Compound, Symmetry, experiment, Functional, Remark, Result
θ-Fe4Al13, C2/m, -, optB88-vdW, -, spin moment per Fe atom 0.00 μ_B
olivine LiFePO4, -, "ordered moment 3.8 μB (olivine, for Fe, neutron diffraction)", r2SCAN+rVV10, -, spin moment per Fe atom 3.38 μ_B
FeV2O4, "Fd-3m, #227", "ordered moment 0.85 μB (spinel, for V)", RPBE, -, spin moment per Fe atom 3.20 μ_B; spin moment per V atom 1.54 μ_B
Fe2MnGa, "Fm-3m, #225", -, optB86b-vdW, -, spin moment per Fe atom 0.01 μ_B; spin moment per Mn atom 2.27 μ_B
FeOCl, "Pmmn, #59", -, RPBE, it relaxed far from the starting structure, spin moment per Fe atom 3.52 μ_B
Ba2BiFeS5, "Pnma, #62", "ordered moment 3.78 μB (for Fe, at a low temperature, by neutron diffraction, on a powder)", r2SCAN+D3, -, spin moment per Fe atom 3.47 μ_B
Ca2Fe2O5, Pnma, "ordered moment 4.5 μB (for Fe, 4.2 K)", LAK, -, spin moment per Fe atom 3.85 μ_B
PbFeO(BO3), "Pnma, #62", -, r2SCAN, -, spin moment per Fe atom 3.83 μ_B
Bi2Fe4O9, Pbam, "ordered moment 3.73 μB (single crystal, for Fe, 15 K, single-crystal neutron diffraction)", r2SCAN+D4, -, spin moment per Fe atom 3.81 μ_B; spin moment per O atom 0.20 μ_B
spinel CdFe2O4, "Fd-3m, #227", -, r2SCANh, -, spin moment per Fe atom 4.02 μ_B
Y3Fe5O12 garnet, -, "ordered moment 3.75 μB (garnet, for Fe, octahedral (a) site, polarized neutron diffraction)", LDA, -, spin moment per Fe atom 3.20 μ_B
chalcopyrite CuFeS2, -, ordered moment 3.85 μB (for Fe), B3LYP, -, spin moment per Fe atom 3.61 μ_B
kamiokite (Fe2Mo3O8), -, "ordered moment 4.6 μB (for Fe, 4.2 K, neutron powder diffraction)", BLYP, -, spin moment per Fe atom 3.33 μ_B; spin moment per Mo atom 0.06 μ_B
SrFe2As2, "I4/mmm, #139", ordered moment 0.94 μB (for Fe), PBE0, -, spin moment per Fe atom 3.24 μ_B
SrFe12O19, P63/mmc, -, rVV10, -, spin moment per Fe atom 3.15 μ_B; spin moment per O atom 0.10 μ_B
Fe4O5, "Cmcm, #63", -, revPBE, -, spin moment per Fe atom 3.46 μ_B; spin moment per O atom 0.16 μ_B
Fe2SiO4, Pnma, "ordered moment 3.83 μB (fayalite, for Fe, 35 K, M2 site, neutron diffraction)", r2SCANh, -, spin moment per Fe atom 3.47 μ_B
cubanite (CuFe2S3), -, "ordered moment 3.2 μB (for Fe, roughly)", LDA, it relaxed far from the starting structure, spin moment per Fe atom 0.00 μ_B
rutile FeF2, -, "ordered moment 4 μB (for Fe, 23 K)", PBE+D3, D3 may have made this false, spin moment per Fe atom 3.30 μ_B
L10 FePt, -, "ordered moment 2.8 μB (for Fe, by neutron diffraction, on a bulk sample)", r2SCAN, -, spin moment per Fe atom 3.30 μ_B; spin moment per Pt atom 0.41 μ_B
L12 FeNi3, "Pm-3m, #221", "ordered moment 3.1 μB (single crystal, for Fe, 300 K, atomically ordered, neutron scattering), ordered moment 0.62 μB (Cu3Au type, for Ni, ordered state)", LDA, -, spin moment per Fe atom 2.72 μ_B; spin moment per Ni atom 0.64 μ_B
RbFeMo2O8, "P-3m1, #164", RbFeMo2O8 (P-3): ordered moment 3.9 μB (for Fe), rev-vdW-DF2, -, spin moment per Fe atom 3.76 μ_B
NdFeO3, Pnma, "ordered moment 4.57 μB (for Fe, 43 K)", HSEsol, 4f moments left out, spin moment per Fe atom 3.94 μ_B
D03 Fe3Ga, -, ordered moment 2.5 μB (for Fe), PBE, -, spin moment per Fe atom 2.43 μ_B
cementite (Fe3C), -, -, revTPSS, -, spin moment per Fe atom 1.94 μ_B
clinopyroxene CaFeSi2O6, -, -, PBE, -, spin moment per Fe atom 3.41 μ_B
Tb3Fe5O12, Ia-3d, -, PBE, 4f moments left out, spin moment per Fe atom 3.54 μ_B
tetragonal Fe2B, I4/mcm, "ordered moment 1.9 μB (tetragonal CuAl2-type, for Fe)", BLYP, -, spin moment per Fe atom 1.95 μ_B
gillespite (BaFeSi4O10), -, -, MS2, -, spin moment per Fe atom 3.33 μ_B
filled skutterudite PrFe4P12, -, -, PBE+U, 4f moments left out, spin moment per Fe atom 1.11 μ_B
β-NaFeO2, -, "ordered moment 4.2 μB (β, for Fe, 290 K)", vdW-DF3-opt2, -, spin moment per Fe atom 3.19 μ_B
KFeO2, "Pbca, #61", ordered moment 3.91 μB (for Fe), revPBE+D3, -, spin moment per Fe atom 3.22 μ_B